DFT results

titanium nitride (P-6m2), on the lattice of MoN | PBEsol | total magnetic moment per atom 0.28 Bohr magnetons per atom
KNaIn2I3Br (Pm) | TASK | calculated band gap Eg 3.98 eV
AuCuSb (F-43m) | HSE06 | mean atomic volume 20.6 Å³ per atom
Ba2LaRuO6 (R-3), +1.5% biaxial strain in the (0001) plane | HISS (remark: not the ground state) | maximum site-projected spin moment 1.987 Bohr magnetons | energy relative to the unstrained structure 4.549 meV atom⁻¹ | mean in-plane stress σ∥ (positive = tensile) 3.177 GPa; vs observed: unstrained Ba2LaRuO6 (P-1): ordered moment 1.96 μB (powder, for Ru, neutron diffraction)
MoVS3Se (P3m1) | r²SCAN+D3(BJ) | mean atomic volume 18.2 Å³ per atom
ZrTa2Hf3 (P4/mmm) | r2SCAN | (ρλ)_c 16.08 10⁻¹⁶ Ω m²
Ta2WSiC4 (P3m1), +1.6% biaxial strain in the (0001) plane | LDA | density of electronic states g(E) within roughly 0.2 eV on either side of the Fermi level 0.512 states/eV per atom | energy relative to the unstrained structure 6.060 meV atom⁻¹ | mean in-plane stress σ∥ (positive = tensile) 4.603 GPa
Mg2CdSn2Te5 (R3m), on the lattice of Mg2CdZn2Te5 | PET-MAD-S 1.6 (machine-learned potential) (remark: without LO-TO splitting) | highest phonon wavenumber at q = 0 (without LO–TO splitting) 333 1/cm
RbMgSbI6 (P312), at 6 GPa | BEEF-vdW | lowest optical-branch frequency at the BZ center (negative for an imaginary mode) -34.74 1/cm
La2Ta3NbRu6 (I4mm) | r2SCAN (remark: doubtful: the cell and its end members may not have kept one structure) | excess enthalpy over a mechanical mixture of P4/mmm LaNb2Ru3 and P4/mmm LaTa2Ru3 -1.807 meV atom⁻¹
HfVNi2Ge4 (P4mm), on the lattice of HfTiNi2Ge4 | HSE06 (remark: doubtful: the cells may be in different spin or electronic states, so their differences needn't come from the stated change) | density of electronic states g(E) within roughly 0.2 eV on either side of the Fermi level 0.322 states/eV per atom
Ga2Al4AsSb5 (P3m1) | optB88-vdW | mean atomic volume 29.2 Å³ per atom